r²SCAN+rVV10 run on Sr2C3 (space group C2/m) finished: computed lowest direct bandgap = 1.27 eV
HSE06 run on erbium titanate pyrochlore (remark: 4f levels left out) finished: computed lowest direct bandgap = 4.54 eV
HSE06 run on SrYMgTaO6 (space group Pc) finished: computed lowest direct bandgap = 6.09 eV, computed E_g (with SOC) = 5.97 eV
HSE06 run on RaSrWO5 (space group Pnma) finished: computed lowest direct bandgap = 4.25 eV
HSE06 run on Sr10(O2)(PO4)6 (space group P-6) finished: computed lowest direct bandgap = 4.22 eV
HSE06 run on OsAsP (space group Pmn2_1) finished: computed lowest direct bandgap = 1.69 eV, computed E_g (with SOC) = 0.99 eV
HSE06 run on HgZn4SeS4 (space group I-4) finished: computed lowest direct bandgap = 2.43 eV
HSE06 run on BaCuTeF (space group P4/nmm) finished: computed lowest direct bandgap = 1.94 eV, computed E_g (with SOC) = 1.72 eV; vs experiment: band gap = 2.3 eV, band gap = 2.3 eV (P4/nmm, 298 K, bulk)
HSE06 run on HgAl2S4 (space group Pc) finished: computed lowest direct bandgap = 3.29 eV
HSE06 run on MgWN2 (space group R3m) finished: computed lowest direct bandgap = 2.53 eV, computed E_g (with SOC) = 1.57 eV
HSE06 run on Al(NH3)PO4 (space group P3) finished: computed lowest direct bandgap = 7.09 eV
PBEsol run on SrMgCdP2 (space group C2/m) finished: computed lowest direct bandgap = 1.33 eV